HfZrTiSnS8 [P2/m, #10] by SCAN -> strong-absorption onset (α = 10 μm⁻¹) 1.704 eV, R(589 nm) 36.07 %, n(589 nm) 3.698, absorption index k at 589 nm 1.033, n(193 nm) 2.417, absorption index k at 193 nm 2.000
B3N2P [Fmm2, #42] by HSE06+D3(BJ) -> strong-absorption onset (α = 10 μm⁻¹) 3.271 eV, R(589 nm) 19.40 %, n(589 nm) 2.574, absorption index k at 589 nm 0.001, n(193 nm) 1.929, absorption index k at 193 nm 0.874
Sr2SH2 [I4/mmm, #139] by DFT-r2SCAN -> strong-absorption onset (α = 10 μm⁻¹) 3.984 eV, R(589 nm) 14.00 %, n(589 nm) 2.195, absorption index k at 589 nm 0.000, n(193 nm) 2.374, absorption index k at 193 nm 1.744
SiSSe [P2_1/c, #14], -2% uniaxial strain parallel to [001] by rev-vdW-DF2 -> strong-absorption onset (α = 10 μm⁻¹) 3.229 eV, R(589 nm) 21.78 %, n(589 nm) 2.750, absorption index k at 589 nm 0.000, n(193 nm) 2.346, absorption index k at 193 nm 1.816
chalcopyrite CdGeP2 [I-42d, #122], ε_biax = +1.6% in the (110) plane by DFT (LDA) -> strong-absorption onset (α = 10 μm⁻¹) 1.618 eV, R(589 nm) 43.86 %, n(589 nm) 4.079, absorption index k at 589 nm 1.807, n(193 nm) 1.259, absorption index k at 193 nm 2.477; vs experimental value: unstrained CdGeP2 (chalcopyrite, I-42d): refractive index = 3.15 (at 10600 nm)
PbCu2SiTe4 [I222] by DFT-r2SCAN -> strong-absorption onset (α = 10 μm⁻¹) 1.562 eV, R(589 nm) 44.16 %, n(589 nm) 4.263, absorption index k at 589 nm 1.685, n(193 nm) 1.300, absorption index k at 193 nm 1.951
Ba3ZnSe4 [R-3c, #167] by DFT-PBEsol -> strong-absorption onset (α = 10 μm⁻¹) 2.862 eV, R(589 nm) 23.88 %, n(589 nm) 2.910, absorption index k at 589 nm 0.054, n(193 nm) 1.564, absorption index k at 193 nm 2.158
Sr2CrTaO6 [P4/mbm] by DFT-r2SCAN (remark: not the ground state) -> strong-absorption onset (α = 10 μm⁻¹) 3.289 eV, R(589 nm) 16.24 %, n(589 nm) 2.350, absorption index k at 589 nm 0.011, n(193 nm) 1.899, absorption index k at 193 nm 1.465
perovskite CsCdF3 by r²SCAN+rVV10 -> strong-absorption onset (α = 10 μm⁻¹) 6.269 eV, R(589 nm) 5.345 %, n(589 nm) 1.601, absorption index k at 589 nm 0.000, n(193 nm) 1.861, absorption index k at 193 nm 0.174
Li2CdSiS2Se2 [Fmm2, #42] by GW (G₀W₀@HSE06) -> strong-absorption onset (α = 10 μm⁻¹) 4.772 eV, R(589 nm) 13.78 %, n(589 nm) 2.180, absorption index k at 589 nm 0.000, n(193 nm) 2.651, absorption index k at 193 nm 0.926
In3GaAl2As6 [Cm, #8], (001) plane strained biaxially by +2.4%, remaining dimensions unchanged by DFT-HSE06 -> strong-absorption onset (α = 10 μm⁻¹) 2.302 eV, R(589 nm) 32.29 %, n(589 nm) 3.605, absorption index k at 589 nm 0.299, n(193 nm) 1.679, absorption index k at 193 nm 2.654
SrCa4MgO6 [C2/m] by MS-PBEl -> strong-absorption onset (α = 10 μm⁻¹) 4.808 eV, R(589 nm) 9.937 %, n(589 nm) 1.921, absorption index k at 589 nm 0.000, n(193 nm) 2.190, absorption index k at 193 nm 0.666
double perovskite LiLa2RuO6 by r²SCAN+rVV10 -> strong-absorption onset (α = 10 μm⁻¹) 2.335 eV, R(589 nm) 24.79 %, n(589 nm) 2.979, absorption index k at 589 nm 0.100, n(193 nm) 2.304, absorption index k at 193 nm 1.237
Ba2Y2O5 [C2/m] by DFT-PBEsol -> strong-absorption onset (α = 10 μm⁻¹) 4.428 eV, R(589 nm) 13.95 %, n(589 nm) 2.192, absorption index k at 589 nm 0.000, n(193 nm) 2.575, absorption index k at 193 nm 1.006
Cd2SeS [Pmc21] by HLE17 -> strong-absorption onset (α = 10 μm⁻¹) 3.151 eV, R(589 nm) 17.96 %, n(589 nm) 2.454, absorption index k at 589 nm 0.182, n(193 nm) 1.574, absorption index k at 193 nm 0.838; vs experimental value: Cd2SeS (alloy, P63mc): refractive index = 2.35 (film, transmission)
SrPbPCl [Pmm2, #25] by GW (G₀W₀@PBE) -> strong-absorption onset (α = 10 μm⁻¹) 2.531 eV, R(589 nm) 22.91 %, n(589 nm) 2.835, absorption index k at 589 nm 0.053, n(193 nm) 1.158, absorption index k at 193 nm 1.571
NaYSSe [R3m, #160], under +1.5% shear between [0001] and [1-100] by DFT (LDA) -> strong-absorption onset (α = 10 μm⁻¹) 2.770 eV, R(589 nm) 24.02 %, n(589 nm) 2.922, absorption index k at 589 nm 0.000, n(193 nm) 2.046, absorption index k at 193 nm 2.073
Bi2S3 [P21/m], on the lattice of Bi2Se3 by DFT-r2SCAN -> strong-absorption onset (α = 10 μm⁻¹) 2.259 eV, R(589 nm) 36.22 %, n(589 nm) 3.997, absorption index k at 589 nm 0.310, n(193 nm) 0.999, absorption index k at 193 nm 1.527
ZnCdVN3 [Cm, #8], in the ZnCdTaN3 lattice by DFT-PBEsol -> strong-absorption onset (α = 10 μm⁻¹) 1.850 eV, R(589 nm) 38.42 %, n(589 nm) 3.990, absorption index k at 589 nm 1.008, n(193 nm) 1.462, absorption index k at 193 nm 1.857
CaSn2S3 [P-3m1, #164], P = 3 GPa by DFT-HSE06 -> strong-absorption onset (α = 10 μm⁻¹) 2.282 eV, R(589 nm) 34.67 %, n(589 nm) 3.841, absorption index k at 589 nm 0.292, n(193 nm) 1.407, absorption index k at 193 nm 2.470
FeSi-type RuGe, +1.5% uniaxial strain parallel to [001] by DFT-HSE06 (remark: doubtful) -> strong-absorption onset (α = 10 μm⁻¹) 0.652 eV, R(589 nm) 50.14 %, n(589 nm) 4.831, absorption index k at 589 nm 2.180, n(193 nm) 2.694, absorption index k at 193 nm 2.711
LaBi2O4Cl [P4/mmm, #123], ε_biax = +1% in the (001) plane by TASK -> strong-absorption onset (α = 10 μm⁻¹) 4.425 eV, R(589 nm) 13.61 %, n(589 nm) 2.169, absorption index k at 589 nm 0.000, n(193 nm) 2.646, absorption index k at 193 nm 0.931
Sc2In2As3F3 [C2, #5], in the Sc2In2P3F3 lattice by evGW0@r²SCAN -> strong-absorption onset (α = 10 μm⁻¹) 1.837 eV, R(589 nm) 34.70 %, n(589 nm) 3.720, absorption index k at 589 nm 0.713, n(193 nm) 1.418, absorption index k at 193 nm 1.595
Sr3PSb [Pmmn, #59] by DFT-PBEsol -> strong-absorption onset (α = 10 μm⁻¹) 1.624 eV, R(589 nm) 39.63 %, n(589 nm) 3.723, absorption index k at 589 nm 1.537, n(193 nm) 1.157, absorption index k at 193 nm 1.632
InAl2As3 [Cc, #9] by mBJ -> strong-absorption onset (α = 10 μm⁻¹) 2.854 eV, R(589 nm) 29.68 %, n(589 nm) 3.394, absorption index k at 589 nm 0.022, n(193 nm) 1.418, absorption index k at 193 nm 2.599
PbMgSe2 [Pmc21], on the lattice of PbCdSe2 by SCAN0 -> strong-absorption onset (α = 10 μm⁻¹) 3.894 eV, R(589 nm) 17.16 %, n(589 nm) 2.414, absorption index k at 589 nm 0.000, n(193 nm) 1.680, absorption index k at 193 nm 1.823
SnPbMg2Se2Te2 [P3m1], -1% biaxial strain in the (0001) plane by DFT-r2SCAN -> strong-absorption onset (α = 10 μm⁻¹) 2.340 eV, R(589 nm) 31.89 %, n(589 nm) 3.590, absorption index k at 589 nm 0.118, n(193 nm) 1.655, absorption index k at 193 nm 1.612
ZnGa2S2TeSe [P1, #1] by RS-DDH -> strong-absorption onset (α = 10 μm⁻¹) 3.176 eV, R(589 nm) 22.28 %, n(589 nm) 2.788, absorption index k at 589 nm 0.000, n(193 nm) 2.455, absorption index k at 193 nm 2.102
BaAu2SiS3Se [P1, #1] by DFT-PBEsol -> strong-absorption onset (α = 10 μm⁻¹) 2.398 eV, R(589 nm) 29.03 %, n(589 nm) 3.324, absorption index k at 589 nm 0.192, n(193 nm) 1.926, absorption index k at 193 nm 1.872
CaGe2O5 [P-1] by r²SCAN0 -> strong-absorption onset (α = 10 μm⁻¹) 6.870 eV, R(589 nm) 7.580 %, n(589 nm) 1.760, absorption index k at 589 nm 0.000, n(193 nm) 2.043, absorption index k at 193 nm 0.057
WMo3S2Se6 [P3m1, #156] by rev-vdW-DF2 -> strong-absorption onset (α = 10 μm⁻¹) 1.718 eV, R(589 nm) 46.40 %, n(589 nm) 5.029, absorption index k at 589 nm 1.088, n(193 nm) 1.462, absorption index k at 193 nm 2.139
Ge2Bi2S5 [P-3m1, #164] by DFT-HSE06 -> strong-absorption onset (α = 10 μm⁻¹) 1.750 eV, R(589 nm) 50.48 %, n(589 nm) 5.655, absorption index k at 589 nm 1.180, n(193 nm) 0.794, absorption index k at 193 nm 1.970